K2Pb2Si2O7 (P-3, No. 147) | LDA | calculated direct band gap 3.188 eV
stishovite (silicon dioxide), uniaxially strained by +1.5% along [110] | GW (G0W0 from PBE) | calculated direct band gap 7.768 eV [experimental value: unstrained SiO2 (P42/mnm): optical gap = 8.75 eV (single crystal, 290 K, optical absorption threshold)]
wurtzite cadmium selenide, uniaxially strained by +1% along [0001] | GW (G0W0 from LDA) | calculated direct band gap 1.007 eV [experimental value: unstrained CdSe (P63mc): band gap = 1.7 eV (300 K)]
rhombohedral BFO (R3c, No. 161), under 2.5 GPa | GGA-PBE (remark: doubtful) | calculated direct band gap 0.979 eV